At the HSE level, a HgCd₂O₃(101̄0) slab (R3̄m, no. 166) (5.9 Å thick film) shows a theoretical lowest direct bandgap of 1.047 eV. According to HSE, a SnAgCsCl₆(112̄0) slab (P312, no. 149) (6.8 Å thick film) has a theoretical lowest direct bandgap of 2.897 eV. According to HSE12, a monoclinic zinc diarsenide(001) slab (3.9 Å thick film) has a theoretical lowest direct bandgap of 1.312 eV. When bulk ZnAs2 (P21/c) is measured, the band gap is 0.92 eV. At the HSE level, the (11-20) surface of YScCTe (P63mc) (5.5 Å film) shows a theoretical lowest direct bandgap of 1.053 eV. According to HSE, a beta-strontium cyanamide(101̄0) slab (4.6 Å thick film) has a theoretical lowest direct bandgap of 3.062 eV. At the HISS level, the (110) surface of Al2CS (I-42d) (7.1 Å film) shows a theoretical lowest direct bandgap of 2.747 eV. According to HISS, a SnSrS₂(100) slab (P2₁/m, no. 11) (8.4 Å thick film) has a theoretical lowest direct bandgap of 2.189 eV. According to r²SCAN, IrSbS (Pca21) has a theoretical lowest direct bandgap of 1.833 eV. According to GW (G0W0 from r2SCAN), a CdCu₂GeS₃Te(010) slab (Cm, no. 8) (7.9 Å thick film) has a theoretical lowest direct bandgap of 2.659 eV. According to HSE, a Sr₃AsBi(100) slab (Pmmn, no. 59) (7.2 Å thick film) has a theoretical lowest direct bandgap of 0.407 eV. According to N12-SX, GaZnAgSe₃ (Cm, no. 8) has a theoretical lowest direct bandgap of 1.088 eV. At the HSE03 level, a GaCd₂AgSe₄(010) slab (Cm, no. 8) (8.4 Å thick film) shows a theoretical lowest direct bandgap of 1.868 eV. Measurements on bulk GaCd2AgSe4 (Pmn21) find a band gap of 1.7 eV (293 K, optical absorption edge). At the EV93 level, an Ag₂SiTe₃(010) slab (P2₁/c, no. 14) (3.6 Å thick film) shows a theoretical lowest direct bandgap of 1.566 eV. At the DFT-LDA level, a 2D sheet of In₂BiSbTe₆ (Pm, no. 6) (1L) shows a theoretical lowest direct bandgap of 0.659 eV. At the HSE level, an ordered AlP₀.₂₅As₀.₂₅Sb₀.₅(112̄0) slab (P3m1, no. 156) (10.3 Å thick film) shows a theoretical lowest direct bandgap of 1.801 eV. According to HSE, tin monoxide (P2₁2₁2₁, no. 19) has a theoretical lowest direct bandgap of 1.435 eV. Experiment gives SnO (P4/nmm) a smallest direct gap of 2.5 eV. According to HISS, a 2D sheet of ordered HfS₁.₄Se₀.₆ (Cm, no. 8) (1L) has a theoretical lowest direct bandgap of 2.157 eV and a hole effective mass (harmonic mean over directions) of 0.263 m₀. At the HSE level, a Tl₂MgCl₄(110) slab (C2/m, no. 12) (10.8 Å thick film) shows a theoretical lowest direct bandgap of 4.692 eV. According to DFT-LDA, a (101)-oriented slab of cadmium oxide (~10 Å thick) has a theoretical lowest direct bandgap of 0.874 eV. At the GGA-PBEsol level, a ScSeS(001) slab (C2/m, no. 12) (10.1 Å thick film) shows a theoretical lowest direct bandgap of 1.097 eV. According to HSE06+D3(BJ), a sheet of Sb2Se3 (P21/c) (1 layer) has a theoretical lowest direct bandgap of 2.083 eV. Experimentally, bulk Sb2Se3 (phase not stated) has a smallest direct gap of 1.17 eV (polycrystal, stoichiometric). According to r2SCAN+D3(BJ), an ordered In₀.₅Ga₀.₅P₀.₅Sb₀.₅(112̄0) slab (P3m1, no. 156) (6.3 Å thick film) has a theoretical lowest direct bandgap of 0.909 eV. According to HSE06+D3, a 2D sheet of ordered In₀.₈₇₅Ga₀.₁₂₅Se (R3m, no. 160) (layer count 2) has a theoretical lowest direct bandgap of 1.854 eV. At the HSE level, an ordered In₀.₅Ga₀.₅Sb(110) slab (Pmc2₁, no. 26) (7.7 Å thick film) shows a theoretical lowest direct bandgap of 1.308 eV. Experimentally, bulk In0.5Ga0.5Sb (alloy, F-43m) has a band gap of 0.34 eV.